DFT results

V2CrFe (Fm-3m) by DFT (r2SCAN) → near-Fermi-level density of states (DOS, window half-width ≈ 0.2 eV) 0.334 states/eV per atom, mean Fermi speed 3.466 10⁵ m/s
Rh2Fe3 (I4/mmm, No. 139) by DFT (PBEsol) → second-order elastic constant C13 170.9 GPa, second-order elastic constant C33 278.4 GPa, second-order elastic constant C44 120.0 GPa, maximum atom-resolved spin moment 3.138 μB, Poisson's ratio (Voigt–Reuss–Hill average) 0.316, v_L (polycrystal) 5.718 km s⁻¹
Ba3Mg3Pd3Zn2Cd (Cm) by AM05 (remark: doubtful: it includes the strain energy of another functional's geometry) → formation energy -0.37 eV/atom
Mg2SiO4 (P-3m1, No. 164), +1.2% strain applied along the [11-20] axis by DFT (r2SCAN) (remark: without LO-TO splitting) → highest phonon wavenumber at q = 0 (without LO–TO splitting) 982 cm⁻¹ [observed: unstrained Mg2SiO4 (spinel, Fd-3m): highest zone-centre phonon 837 cm⁻¹ (powder, micro-Raman)]
W2IrNi (P4/mmm, No. 123) by DFT (PBEsol) → Debye temperature from elastic wave velocities 394.5 K
MgLu2GeO6 (R3, No. 146), -2.4% equibiaxial strain in (0001) by DFT (r2SCAN) (remark: without LO-TO splitting) → highest phonon wavenumber at q = 0 (without LO–TO splitting) 719 cm⁻¹
V4C3 (C2/m) by r²SCAN-L → average volume per atom 10.0 Å3/atom
Mg2TiCu (I4/mmm, No. 139) by BLYP → formation energy -0.02 eV/atom
GaAl3N4 (Amm2), +2% uniaxial strain along [100] by GW (G0W0 from HSE06) → calculated smallest direct gap 4.901 eV [observed: Al0.75Ga0.25N (alloy, wurtzite, P63mc): band gap 5.25 eV (film, 300 K, deep-UV photoluminescence)]
K2HgSiSe4 (I-42m, No. 121), ε = +2.4% along [001], all other strain components zero by mBJ → calculated smallest direct gap 2.572 eV
ordered Cd0.25Hg0.5Zn0.25Te (Pm, No. 6) by DFT (r2SCAN) → directionally averaged hole effective mass (harmonic mean) 0.107 m_e, highest zone-center phonon frequency of the computed cell 168.3 cm⁻¹, Cd3ZnTe4–Hg3ZnTe4 mixing energy (Pm endmembers as reference) 1.549 meV/atom
MgAl2GeN4 (I-4, No. 82) by DFT (LDA) (remark: doubtful: it includes the strain energy of another functional's geometry) → formation energy -1.23 eV/atom
Mg2LaNbO6 (R3, No. 146) by DFT (LDA) → average volume per atom 11.5 Å3/atom
diamond (C), +3% equibiaxial strain in (110) by WC → calculated band gap 3.73 eV [observed: unstrained C (diamond, Fd-3m): band gap 5.5 eV (bulk)]
LaLuTa2O8 (C2, No. 5) by MACE-MPA-0 (machine-learned potential) → formation energy -3.42 eV/atom
PbGe8Si3 (P3m1), +1.5% shear strain between [1-100] and [11-20] by WC → strain energy 0.234 meV/atom, stress in shear 0.381 GPa
Pb2HgS3 (Cmcm, No. 63) by PET-MAD-S 1.6 (machine-learned potential) → average volume per atom 25.3 Å3/atom
CaGa2 (P63/mmc, No. 194) by DFT (r2SCAN) → average volume per atom 21.0 Å3/atom
Si3C (P-3m1, No. 164), +3% strain applied along the [11-20] axis by vdW-DF2 → calculated band gap 0.00 eV
NaCl-type SnSe, -3% strain applied along the [111] axis by PET-OMat-S (machine-learned potential) → minimum optical phonon frequency ω_min at the Γ point (imaginary modes negative) -40.50 cm⁻¹
LiGaSi2O6 (C222) by MACE-MPA-0+D3(BJ) (machine-learned potential) → average volume per atom 13.6 Å3/atom [observed: LiGaSi2O6 (P21/c): volume 10.04 Å³/atom (175 K, diffraction)]
RbNaO (F-43m, No. 216) by MVS → median of the optical transition energies 7.021 eV
Ca6HfSe2S6 (Fm-3m) by DFT (r2SCAN) → ρ 3.406 g cm⁻³, mean nearest-neighbor separation 2.735 Å, a-axis lattice constant 11.45 Å, mean S–neighbor distance (5 nearest neighbors) 2.818 Å, mean Se–neighbor distance (5 nearest neighbors) 2.862 Å
wolframite-type MgMoO4, -3.6% (001) biaxial strain, out-of-plane dimension fixed by HISS → calculated band gap 4.70 eV [observed: MgMoO4 (C2/m): optical gap 4.97 eV (the energy at which the edge's Urbach tails converge, from 100 to 500 K, by optical absorption, on a single crystal)]
Y5Ge (C2/m, No. 12) by hybrid DFT (HSE06) → average volume per atom 32.0 Å3/atom
Ca2Pd2Si (Immm, No. 71) by PET-OMAD-S (machine-learned potential) → formation energy -0.78 eV/atom
In7N3Sb4 (R3, No. 146), at 4 GPa by rSCAN → calculated band gap 0.00 eV
Ga5N2P2As (Imm2, No. 44) by MACE-MPA-0 (machine-learned potential) → G_H 40.67 GPa, Hill Young's modulus E_H 105.7 GPa, Poisson's ratio (Voigt–Reuss–Hill average) 0.300, estimated Vickers hardness (empirical correlation) 6.141 GPa, v_L (polycrystal) 5.376 km s⁻¹, polycrystalline transverse sound velocity 2.874 km s⁻¹
MgPb3Ga4O10 (P1, No. 1) by CAM-B3LYP → calculated smallest direct gap 7.078 eV
ordered Hf0.5Ti0.5Se2 (Pmn21, No. 31) by TPSS → calculated band gap 0.22 eV
ilmenite-type CaSnO3 by MACE-MPA-0 (machine-learned potential) → formation energy -2.42 eV/atom
Fe2PtPd (Cmmm, No. 65) by DFT (r2SCAN) → near-Fermi-level density of states (DOS, window half-width ≈ 0.2 eV) 0.596 states/eV per atom, mean Fermi speed 4.702 10⁵ m/s, spin polarization near the Fermi level -60.31 %, G_H 82.81 GPa, Hill Young's modulus E_H 218.1 GPa, maximum atom-resolved spin moment 3.284 μB